Simulation summary

HSE gives LaGdCuTiO6 (P21) a calculated band gap of 3.35 eV.
r²SCAN+rVV10 predicts that a (110) slab of Sc2Zn2O (Fd-3m) (remark: perhaps lowered by a distortion) has a surface energy of 0.90 J/m2.
r²SCAN+rVV10 with the gap of HSE06, with independent particles predicts that Ba2OSe (Pnma) has a film's extinction coefficient k at 193 nm of 1.22 and a film's refractive index n at 193 nm of 2.18.
r²SCAN predicts that LiTi5N6 (C2/m) (spin-orbit: if heavy) has a phonon-limited resistivity at 300 K along the best direction in r2SCAN, with any correction for spin-orbit coupling of 20.86 μΩ cm, a ratio of the highest to the lowest resistivity by direction in r2SCAN, with any correction for spin-orbit coupling of 1.56, a phonon-limited resistivity at 77 K by Ziman's formula in r2SCAN, with any correction for spin-orbit coupling of 1.55 μΩ cm, a rise of the phonon-limited resistivity with temperature at 300 K in r2SCAN, with any correction for spin-orbit coupling of 0.471 % per K, a Drude lifetime of the electrons at 300 K in r2SCAN, with any correction for spin-orbit coupling of 7.2 fs and a plasma energy in r2SCAN, with any correction for spin-orbit coupling of 4.98 eV.
Boltzmann equation in r²SCAN predicts that Ag2ZnO2 (P21/c) has a share of the lattice thermal conductivity that is tunnelling between modes at 300 K by the Boltzmann equation in r2SCAN of 13.00 %, a ratio of the best direction's lattice thermal conductivity to the worst's at 300 K by the Boltzmann equation in r2SCAN of 1.67, a lattice thermal conductivity in its worst direction at 300 K by the Boltzmann equation in r2SCAN of 1.71 W/(m K), a mean width of the phonons, as a share of their frequency, at 300 K by the Boltzmann equation in r2SCAN of 2.50 % and a mean lattice thermal conductivity at 300 K by the Boltzmann equation in r2SCAN of 2.24 W/(m K).
Meep, on r²SCAN gives NiIrO4 (Cmmm) a wire-grid extinction ratio at 193 nm of 27.9 dB and a wire-grid transmittance at 193 nm of 28 %.
r²SCAN+rVV10 gives CoFeO2(OH)2 (C2/m) a bulk modulus of 132 GPa.
r²SCANh gives CaIn2O4 (calcium indium oxide) (Fd-3m) (remark: without LO-TO splitting) a top optical phonon of 609 cm-1.
r²SCAN, quasi-harmonic to first order predicts that ZrV(BO3)2 (R-3) has a mean linear thermal expansion at 300 K by r2SCAN of 4.3 10⁻⁶/K, a mean linear thermal expansion from 300 to 1000 K by r2SCAN of 5.5 10⁻⁶/K, a mean Grüneisen parameter at 300 K by r2SCAN of 0.74 and a thermal pressure coefficient at 300 K by r2SCAN of 1.91 MPa/K.
r²SCAN gives SrNb2O4 (Pbcm) a density of 5.97 g/cm³ and a cohesive energy of 6.61 eV/atom.
r²SCAN predicts that MoZnGa2Ge (C2/m) has an energy of formation of -0.05 eV/atom.
r²SCAN predicts that BaSrCrMoO6 (F-43m) has a density of 6.30 g/cm³, an energy above competing phases of 13 meV/atom, a cohesive energy of 5.75 eV/atom and a states at Fermi level of 0.22 per eV per atom.
r²SCAN predicts that Sc3TeSe (P63mc) has a root-mean-square Fermi velocity of 1.84 10⁵ m/s, a plasma frequency along a of 1.77 eV, a plasma frequency along b of 1.77 eV and a plasma frequency along c of 1.08 eV.
r²SCAN+U+rVV10 gives CuTeCl5 (P4/n) a bulk modulus of 18 GPa.
GGA-PBEsol gives a (01-11) slab of CuPdTe2 (P-3m1) a work function of 4.85 eV.
r²SCAN+U predicts that Na3CaFe2(PO4)3 (C2/c) (remark: without LO-TO splitting) has a top optical phonon of 1144 cm-1.
a learned potential, on a structure that the potential relaxed and DFT didn't predicts that ordered Mg0.5Cd0.5Se2 (P21/c) has a volume by a learned potential, on a structure that it relaxed and DFT didn't of 22.88 Å³ per atom, a formation energy by a learned potential, on a structure that it relaxed and DFT didn't of -0.762 eV per atom and an energy above rivals by a learned potential, on a structure that it relaxed and DFT didn't of 15 meV per atom.
r²SCAN+rVV10 predicts that Cs6PdH2 (P-3m1) has a volume of 65.9 Å³/atom.
r²SCAN+rVV10 predicts that Cd2ZnBe7Te10 (P1) has an energy of formation of -0.46 eV/atom.
r²SCANh predicts that PbBiTe4 (R-3m) has a volume of 35.5 Å³/atom.
Boltzmann equation in r²SCAN predicts that Zn4PdO5 (P42/mmc) (temperature: 300, grain: 20) has a mean lattice thermal conductivity at 300 K by the Boltzmann equation in r2SCAN of 27.38 W/(m K), a lattice thermal conductivity in its worst direction at 300 K by the Boltzmann equation in r2SCAN of 17.14 W/(m K), a ratio of the best direction's lattice thermal conductivity to the worst's at 300 K by the Boltzmann equation in r2SCAN of 1.90, a mean width of the phonons, as a share of their frequency, at 300 K by the Boltzmann equation in r2SCAN of 0.67 %, a share of the lattice thermal conductivity that is tunnelling between modes at 300 K by the Boltzmann equation in r2SCAN of 1.46 % and a mean lattice thermal conductivity in r2SCAN at 300 K in grains of 20 nm of 7.8 W/(m K).
r²SCAN, for the best-conducting or the mean polarisation gives Cs7B12H12 (Pm-3) (wavelength: 555, thickness: 200) an energy of the lowest plasmon for the best-conducting or the mean polarisation of 1.74 eV.
r²SCAN gives K8TaMo7O24 (Pm-3m) a width of the clear window above the lowest plasmon of 1.23 eV, a width of the hyperbolic range of photon energy of 0.00 eV, a chroma C* of 65, a lightness L* of 35, a redness a* of 64 and a yellowness b* of -5.
r²SCAN gives a (111) slab of Ir (iridium) a work function of 5.53 eV. As measured, it has a work function of 5.76 eV (fcc, (111) face, listed as experimental).